Calculated properties

According to PBEsol, a SnSi2Ge3(010) slab (Imm2) (hydrogen-terminated film, 6.1 Å thick) has a calculated smallest direct gap of 1.022 eV.
According to HSE06, a Cs2TiCl3Br3(11-20) slab (R3m) (d_slab = 14.8 Å) has a calculated smallest direct gap of 2.933 eV.
According to LDA, galena (lead sulfide) (remark: doubtful: the gap is so narrow that the bands may be crossed or inverted) has a calculated smallest direct gap of 0.062 eV. In experiments on it, the smallest direct gap is 0.41 eV (rocksalt, 300 K, direct).
At the HSE06+D3(BJ) level, a (110)-cut slab of boron arsenide (~14 Å thick) shows a calculated smallest direct gap of 2.327 eV.
According to r2SCAN, the (100) surface of SnSiO4 (Pmn21) (8.9 Å film) has a calculated smallest direct gap of 0.967 eV.
According to PBE0@PBE, a 2D slab of litharge (lead(II) oxide) (1 monolayer) has a calculated smallest direct gap of 4.335 eV. Experiment gives bulk PbO (P4/nmm) a smallest direct gap of 2.84 eV (300 K, optical absorption).
According to HSE06@PBE, a 2D slab of indium monosulfide (P63/mmc) (thickness of 3 layers) has a calculated smallest direct gap of 1.870 eV. As measured, bulk InS (β, orthorhombic) has a smallest direct gap of 2.58 eV.
At the LDA level, a wurtzite aluminum arsenide(10-10) slab (d_slab = 7.0 Å) shows a calculated smallest direct gap of 1.595 eV. As measured, bulk AlAs (F-43m) has a smallest direct gap of 3.13 eV.
According to vdW-DF-cx, the (010) surface of Si2N2O (Cmc21) (11.1 Å film) has a calculated smallest direct gap of 3.051 eV.
At the PBE0@PBE level, a wurtzite gallium nitride(11-20) slab (P63mc) (d_slab = 8.0 Å) shows a calculated smallest direct gap of 3.717 eV. In experiments on bulk GaN (wurtzite, P63mc), the band gap is 3.4 eV (optical).
At the LDA level, alpha-GeSe (Pnma) shows a calculated smallest direct gap of 0.872 eV. As measured, it has a smallest direct gap of 1.15 eV (single crystal, room-temperature absorption).
At the PBEsol level, a (110)-cut slab of lithium zinc phosphide (approximately 8 Å thick, with Cu on the outermost Li sites) shows a calculated smallest direct gap of 0.603 eV.